Computed values

formula & space group & case & theory & remark & result & experiment \\
\hline
Ta$_2$GaInO$_8$ & Cm & - & HSE & - & cell volume per atom 13.4 Å³/atom & - \\
C$_{12}$H$_{10}$Cl$_2$HgN$_2$O$_4$ & P-1 & - & HSE06+D3 & - & unit-cell parameter a 3.857 Å; lattice parameter b 6.373 Å; unit cell dimension c 14.77 Å; D$_{calc}$ 2.434 g/cm3; ⟨d$_{NN}$⟩ 1.259 Å; distance from mercury to the closest atom in its first coordination shell 2.428 Å & a = 3.83, b = 6.563, c = 14.583 Å (single crystal, 298 K, single-crystal X-ray diffraction, on the paper's own axes) \\
NiCa$_2$O$_3$Br & P4/nmm & - & r²SCAN & - & computed band gap 0.00 eV & - \\
MoMn$_5$Si$_2$ & P-4m2 & - & GGA-PBEsol & - & optical reflectivity at a wavelength of 589 nm 56.12 %; real refractive index (589 nm) 3.840; imaginary refractive index (589 nm) 3.402; real refractive index (193 nm) 1.561; imaginary refractive index (193 nm) 2.079 & - \\
OsHBr$_2$Cl$_4$ & C2/m & -1% isotropic strain within the (100) plane & LDA & - & largest single-site spin moment (m$_{max}$) 1.619 μ_B & - \\
SnAu$_4$GeSb$_2$ & P2/m & - & r²SCAN & - & unit-cell parameter a 6.733 Å; lattice parameter b 4.033 Å; unit cell dimension c 6.956 Å; D$_{calc}$ 11.46 g/cm3; ⟨d$_{NN}$⟩ 2.763 Å & - \\
VO$_2$ & Fm-3m & - & PET-OMat-S (machine-learned potential) & - & B$_0$ 263 GPa & VO2 (monoclinic M1, P21/c): bulk modulus 194 GPa (single crystal, 300 K, single-crystal XRD equation of state) \\
PbTl$_2$HgBr$_4$ & C2/m & -1% isotropic strain within the (100) plane & GGA-PBEsol & - & cell volume per atom 32.1 Å³/atom & - \\
A7 P & R-3m & -1% isotropic strain within the (0001) plane & HSE06+D3(BJ) & - & density of states within about 0.2 eV of the Fermi energy 0.131 states/eV per atom & - \\
BiLuC$_3$N$_6$ & R3 & +2% isotropic strain within the (0001) plane & r2SCANh & - & computed band gap 3.99 eV & - \\
GaAl$_2$Zn$_3$Co$_6$ & Cmmm & - & GGA-PBEsol & - & lowest q = 0 optical phonon frequency ν$_{opt}$ (minus sign if imaginary) 95.19 cm^-1 & - \\
wurtzite ZnSe & P6$_3$mc & -2.25% axial strain in the [1-100] direction & HSE & - & unit-cell parameter a 3.968 Å; unit cell dimension c 6.629 Å; D$_{calc}$ 5.220 g/cm3; ⟨d$_{NN}$⟩ 2.451 Å; distance from zinc to the closest atom in its first coordination shell 2.451 Å; distance from Zn to its farthest first-shell neighbor 2.470 Å & unstrained ZnSe (wurtzite, P63mc): a = 4 Å (metastable phase), density 5.26 g/cm³ (300 K) \\
alpha-VSr$_2$O$_4$ & - & -0.5% isotropic strain within the (100) plane & OFR2 & - & net magnetic moment μ 0.13 μB per atom & - \\
MoTaTi$_2$C$_3$ & P-1 & +1% isotropic strain within the (010) plane & r²SCAN & - & cell volume per atom 11.9 Å³/atom & - \\
Al$_4$RuCo$_2$ & R3m & - & r²SCAN & - & net magnetic moment μ 0.46 μB per atom & - \\
Al$_5$InP$_2$As$_4$ & P3m1 & -1% isotropic strain within the (0001) plane & GGA-PBEsol & - & conduction-band effective mass 0.33 m₀ & - \\
Sn$_2$GeSi$_5$ & Cmm2 & - & r²SCAN & - & computed smallest direct gap 0.395 eV & - \\
PtCo & P-3m1 & - & PET-OMat-S (machine-learned potential) & without LO-TO splitting & top zone-centre optical mode 285 cm^-1 & - \\
RuSrAs & P4/nmm & - & PBEsol+DMFT & - & largest screened d-shell local moment in the paramagnetic phase 0.110 μ_B; instantaneous d-shell moment (maximum over sites) 1.465 μ_B; quasiparticle mass renormalisation 1.096 & - \\
B2 MnRh & - & - & LDA & - & θ$_D$ from elastic constants 446.8 K & - \\
C7H6FN3O4S2 & P1 & - & r2SCAN+D3(BJ) & - & computed smallest direct gap 3.853 eV & - \\
CuCo$_3$Se$_4$S$_4$ & C2/m & applied [010]–[100] shear of +4.5% & HSE & - & computed band gap 0.00 eV & - \\
Y$_5$CsS$_8$ & C2/m & -2.4% isotropic strain within the (001) plane & GGA-PBEsol & - & total energy per atom referenced to zero strain 9.976 meV/atom; average of the two in-plane principal stresses (tension taken as positive) -2.525 GPa & - \\
C$_6$H$_8$N$_2$O$_2$ & P2$_1$/c & external pressure of 4.5 GPa & PET-OMat-S+D3(BJ) (machine-learned potential) & - & cell volume per atom 7.1 Å³/atom & C6H8N2O2 (P21/c) at ambient pressure: volume 9.31 Å³/atom (293 K, diffraction) \\
HfTi2SnS8 & P3m1 & at 1 GPa & HSE06+D3 & - & cell volume per atom 20.7 Å³/atom & - \\
IrTi$_2$WO$_8$ & Cmm2 & +0.75% axial strain in the [001] direction & PET-OMAD-S (machine-learned potential) & - & cell volume per atom 10.7 Å³/atom & - \\
MgLi$_2$Ge & F-43m & - & revTPSS & - & cell volume per atom 16.5 Å³/atom & - \\
Os$_2$PO$_5$ & I4$_1$/amd & -3% axial strain in the [001] direction & r²SCAN & - & density of states within about 0.4 eV of the Fermi energy 0.114 states/eV per atom; stress along the uniaxial loading direction (positive for tension) -4.262 GPa & - \\
MnSc$_2$TeO$_8$ & Cmmm & (001)-layered antiferromagnetic order & HSE & - & largest single-site spin moment (m$_{max}$) 3.012 μ_B; median photon energy hν for optical transitions 7.842 eV & - \\
Si$_2$H$_2$Cl$_4$ & P2$_1$/c & - & r2SCAN+rVV10 & doubtful & directionally averaged hole effective mass (harmonic mean) 5.935 m₀ & - \\
Cu$_3$Ag$_4$Co & Pm & - & EAM (force field) & - & polycrystalline shear modulus in the Voigt-Reuss-Hill approximation 32.62 GPa; Young's modulus (Voigt–Reuss–Hill average) 89.75 GPa; ν$_H$ 0.376; longitudinal sound speed in the polycrystalline material 4.134 km/s; v$_t$ (polycrystal) 1.844 km/s; θ$_D$ from elastic constants 252.7 K & - \\
ZnMgSi$_2$O$_6$ & P3m1 & - & HSE & - & computed smallest direct gap 2.885 eV; median photon energy hν for optical transitions 12.38 eV & - \\